Calculated properties

Au1 I3 Rb1 [No. 12] | GGA-PBE | mean atomic volume 44.5 Å³ per atom [lab value: volume = 40.85 Å³/atom (295 K, diffraction)]
Cu5 I13 Ti2 [No. 1] | r²SCAN | mean atomic volume 32.0 Å³ per atom
Ce1 Cu4 Pt1 [No. 216] | r²SCAN | mean atomic volume 14.6 Å³ per atom
Na2 O3 Te1 [No. 173] | r²SCAN | mean atomic volume 14.7 Å³ per atom [lab value: Na2 O3 Te1 (P21/c): volume = 14.67 Å³/atom (diffraction)]
K2 O6 Ta1 U1 [No. 225] | r²SCAN | mean atomic volume 14.3 Å³ per atom
Al1 Lu3 Pt3 Si2 [No. 189] | GGA-PBE | mean atomic volume 17.9 Å³ per atom
C15 YbPt₂ | r²SCAN | mean atomic volume 18.4 Å³ per atom [lab value: volume = 16.75 Å³/atom (diffraction)]
Bi1 Cl2 Cu1 S1 [No. 63] | HSE06+D3 | mean atomic volume 20.9 Å³ per atom [lab value: volume = 21.81 Å³/atom (diffraction)]
TaFeSi [Pnma], no spin | r²SCAN | mean atomic volume 13.2 Å³ per atom
Cr1 O3 Sc1 [No. 62] | r²SCAN+rVV10 | mean atomic volume 9.8 Å³ per atom
Co1 Cr2 O7 [No. 5] | r²SCAN+U | mean atomic volume 13.5 Å³ per atom
La2Co2O5 [Pnma] | r²SCAN+U | mean atomic volume 13.8 Å³ per atom